NdIr2 (space group Fd-3m) was studied in SCAN, where its enthalpy of formation equals -0.84 eV atom⁻¹. As measured, it has a formation enthalpy of -202.8 kJ/mol (powder, direct synthesis calorimetry).
α-WB was studied in revPBE, where its G (polycrystalline average) equals 198 GPa, its tensile modulus (isotropic) equals 496 GPa, its orientation-averaged Poisson's ratio equals 0.253, its C11 equals 545 GPa, its C12 equals 229 GPa and its C13 equals 228 GPa. Experiment gives WB (β, orthorhombic Bf CrB-type, Cmcm) a Young's modulus of 608 GPa.